{"compound": "InGaSb2", "space_group": "P3m1", "system": "at 3 GPa", "method": "PBE", "lowest optical phonon frequency at Γ (imaginary shown as negative) [cm⁻¹]": 57.25}
{"compound": "RuFe₇", "space_group": "P-6m2", "system": "external pressure of 16 GPa", "method": "rev-vdW-DF2", "volume [Å³/atom]": 10.0}
{"compound": "Zn₃MgO₄", "space_group": "Pm", "measured": "Zn3MgO4 (alloy, P63mc): band gap 3.83 eV (film, optical absorption)", "method": "PBE0@PBE", "calculated smallest valence-to-conduction band gap at the same k-point [eV]": 3.850}
{"compound": "Pd₂PbO₃", "space_group": "Cmmm", "method": "PBEsol", "volume [Å³/atom]": 14.6}
{"compound": "wurtzite zinc monosulfide", "measured": "band gap 3.91 eV (2H, 2 K, gap at Gamma)", "method": "GW (G0W0@PBE)", "calculated bandgap energy [eV]": 3.22}
{"compound": "antiperovskite Na₃OI", "system": "under biaxial strain of +1.2% in the (001) plane", "method": "PBE", "lowest optical phonon frequency at Γ (imaginary shown as negative) [cm⁻¹]": 91.31, "ε∞ (isotropic average)": 3.668, "n∞ (orientational average)": 1.915}
{"compound": "Cd4Te3Se", "space_group": "P-43m", "system": "+1% biaxial strain in the (111) plane", "method": "bond-order (force field)", "volume [Å³/atom]": 32.7}
{"compound": "TaSe₂ (tantalum(IV) selenide)", "space_group": "P6₃/mmc", "system": "ε_biax = +1.5% in the (0001) plane, all other strains zero", "method": "PBE+D3(BJ)", "lowest optical phonon frequency at Γ (imaginary shown as negative) [cm⁻¹]": 17.75}
{"compound": "Zr₂CN", "space_group": "C2/c", "method": "LDA (VWN)", "calculated bandgap energy [eV]": 0.00}
{"compound": "AlGaN₂", "space_group": "P3m1", "system": "under biaxial strain of +2% in the (0001) plane", "method": "PET-OMat-S (machine-learned potential)", "volume [Å³/atom]": 11.5}
{"compound": "PdPb2", "space_group": "I4/mcm", "system": "+3% uniaxial strain along [001]", "method": "PBEsol", "near-Fermi-level density of states (DOS, window half-width ≈ 0.2 eV) [states/eV per atom]": 0.531}
{"compound": "In2GaAlO6", "space_group": "Cm", "system": "-2% biaxial strain in the (001) plane", "method": "r2SCAN", "lattice constant a [Å]": 11.89, "lattice parameter b [Å]": 3.061, "c-axis lattice parameter [Å]": 6.486, "D_calc [g cm⁻³]": 6.154, "average nearest-neighbor distance ⟨dNN⟩ [Å]": 1.926, "minimum distance from In to its nearest neighbors [Å]": 1.975}